Simulation summary

rhombohedral ordered Ge$_{0.125}$Si$_{0.875}$ [R3, #146], +2.4% biaxial strain parallel to (0001) / r²SCAN / volume: 19.3 Å³/atom
tetragonal Hf$_2$VN$_3$ [I4/mmm, #139] / TPSS / density of states within about 0.2 eV of the Fermi level: 0.341 states/eV per atom / spin polarisation near the Fermi level: 8.64 % / largest spin moment on one atom: 1.411 μB
rhombohedral SnSi$_6$C$_7$ [R3m, #160], +1% biaxial strain parallel to (0001) / r²SCAN / volume: 11.3 Å³/atom
orthorhombic ordered Hf$_{0.5}$Zr$_{0.5}$N [Pmmn, #59], -2% biaxial strain parallel to (001) / GGA-PBEsol / volume: 11.3 Å³/atom
tetragonal ordered Ba$_{0.5}$Sr$_{0.5}$ZrO$_3$ [P4/mmm, #123], P4/mmm-ordered, unlike-pair fraction 67% / r2SCAN+rVV10 (remark: doubtful: it includes the strain energy of another functional's geometry) / energy relative to the Imm2 order: 12.54 meV/atom
rhombohedral Li$_2$NbBiO$_6$ [R3, #146] / HSE06@PBE / calculated band gap: 2.90 eV
orthorhombic RhCu$_3$ [Cmme, #67] / GGA-PBE / density of states within about 0.2 eV of the Fermi level: 0.740 states/eV per atom
rhombohedral InSbSe$_3$ [R3m, #160] / MACE-MPA-0+D3(BJ) (machine-learned potential) / bulk modulus: 38 GPa
orthorhombic ordered W$_{0.5}$Mo$_{0.5}$Se$_3$ [Amm2, #38] / HSE03 / calculated band gap: 0.00 eV
YAlS3 [Imma] / GGA-PBEsol / calculated smallest direct gap: 1.162 eV
Ba2ZnMoO6 [Fm-3m] / HSEsol / calculated smallest direct gap: 3.561 eV
Ga3AlP4 [Cm] / GGA-PBE / hole mass (harmonic mean over directions): 0.284 m_e
rhombohedral tetratantalum hafnium pentacarbide [R$\bar{3}$m, #166] / PET-OMAD-S (machine-learned potential) / lowest optical phonon at the zone centre (negative if imaginary): 77.90 cm⁻¹
ordered In$_2$S$_{1.5}$Te$_{1.5}$, 2D sheet / r²SCAN / work function: 5.39 eV
tetragonal ordered Cd$_{0.5}$Zn$_{0.5}$S [P$\bar{4}$m2, #115], uniaxial strain ε = -4.5% along [100] / GGA-PBE / lowest optical phonon at the zone centre (negative if imaginary): 65.34 cm⁻¹
germanium(II) telluride, 2D sheet, in-plane ε$_{xx}$ = ε$_{yy}$ = -1% / SevenNet-0 (machine-learned potential) / lowest optical phonon at the zone centre (negative if imaginary): 49.46 cm⁻¹
GaAl2P3 [Cmc21], Cmc21 order with 33% unlike pairs / MACE-MPA-0 (machine-learned potential) / volume: 20.9 Å³/atom
tetragonal NaGe$_5$ [P$\bar{4}$2$_1$m, #113] / GGA-PBEsol / formation energy: 0.01 eV/atom
AgTlGe2O6 [R-3] / PW91 / calculated smallest direct gap: 0.528 eV
stishovite (silicon(IV) oxide) [P4$_2$/mnm, #136] / r²SCAN (remark: doubtful: it includes the strain energy of another functional's geometry) / energy relative to the Cmce structure: 121.5 meV/atom
Ag2CuClBr2 [P3m1] / PET-OMAD-S (machine-learned potential) (remark: without LO-TO splitting) / highest zone-center phonon frequency: 182 cm-1
rhombohedral ordered Ge$_2$Sn$_{0.5}$Si$_{0.5}$N$_4$ [R3m, #160], +1% biaxial strain parallel to (0001) / revPBE / mean electron effective mass: 0.18 m_e
PbGeAs2, sheet, on the lattice of PbSiAs2 / PBE+D3(BJ) (remark: doubtful) / work function: 3.74 eV
rhombohedral ordered KTa$_{0.5}$Nb$_{0.5}$O$_3$ [R3m, #160], +4.5% biaxial strain parallel to (0001) / PET-OMAD-S (machine-learned potential) / energy relative to the unstrained cell: 42.71 meV/atom / mean in-plane stress, positive in tension: 10.77 GPa
tetragonal CaCoNiP$_2$ [I$\bar{4}$m2, #119], ε = +3.6% along [001], all other strain components zero / GGA-PBE / calculated band gap: 0.00 eV
tetragonal YSc$_2$InN$_4$ [I4/mmm, #139], sheared by +6.75% between the [110] and [001] axes / GGA-PBEsol (remark: without LO-TO splitting) / highest zone-center phonon frequency: 536 cm-1
hexagonal Al$_3$Nb$_3$N$_8$ [P$\bar{6}$, #174], under an applied pressure of 15 GPa / PET-OMAD-S (machine-learned potential) / volume: 12.6 Å³/atom
orthorhombic BaSrHfPbO$_6$ [Pmm2, #25] / HSE / calculated band gap: 2.82 eV
trigonal InScO$_3$ [P3m1, #156] / MACE-MPA-0+D3(BJ) (machine-learned potential) / bulk modulus: 73 GPa
BaMn2Bi2 [I4/mmm], +1.2% biaxial strain in the (100) plane / GGA-PBEsol / lattice constant c: 14.32 Å / density: 7.981 g/cm³ / mean distance to the nearest neighbour: 2.936 Å / shortest distance from Mn to its first shell of neighbours: 2.758 Å / longest distance from Mn to its first shell of neighbours: 3.109 Å / strain normal to the (100) plane: -0.849 %; vs experiment: unstrained BaMn2Bi2 (ThCr2Si2-type tetragonal, I4/mmm): a = 4.49, c = 14.687 Å (300 K, powder XRD)
orthorhombic TiWCoAl$_3$ [Amm2, #38] / SevenNet-0 (machine-learned potential) (remark: doubtful: it relaxed to a cell whose proportions differ from the given one's by over 8%) / shear modulus (Hill average): 27.27 GPa / Young's modulus (Hill average): 77.46 GPa
tetragonal TaNiSi$_2$ [P4/mmm, #123] / MACE-MPA-0 (machine-learned potential) (remark: without LO-TO splitting) / highest zone-center phonon frequency: 308 cm-1